First-principles data

- rhombohedral V3IrGaTe8 (space group R3m, no. 160): SevenNet-0 (machine-learned potential) bulk modulus 43 GPa
- orthorhombic germanium selenide, under an applied pressure of 2 GPa: rev-vdW-DF2 bulk modulus 41 GPa [experimental value: GeSe (Pnma) at ambient pressure: bulk modulus = 37.9 GPa]
- orthorhombic BaZnHgGa2 (space group Imm2, no. 44): HSE06 bulk modulus 46 GPa
- tetragonal CrPd12Zn3 (space group P4/mmm, no. 123): PET-OMat-S (machine-learned potential) bulk modulus 132 GPa
- PbGe2SeTe2 (space group Cm): PET-OMat-S (machine-learned potential) bulk modulus 31 GPa
- orthorhombic HfNb2MoAs4 (space group Pmm2, no. 25): PET-OMAD-S (machine-learned potential) bulk modulus 153 GPa
- NiV2Si2 (space group P4/mbm): SevenNet-0 (machine-learned potential) bulk modulus 209 GPa
- orthorhombic Hf4C3S (space group Cmmm, no. 65): r²SCAN bulk modulus 221 GPa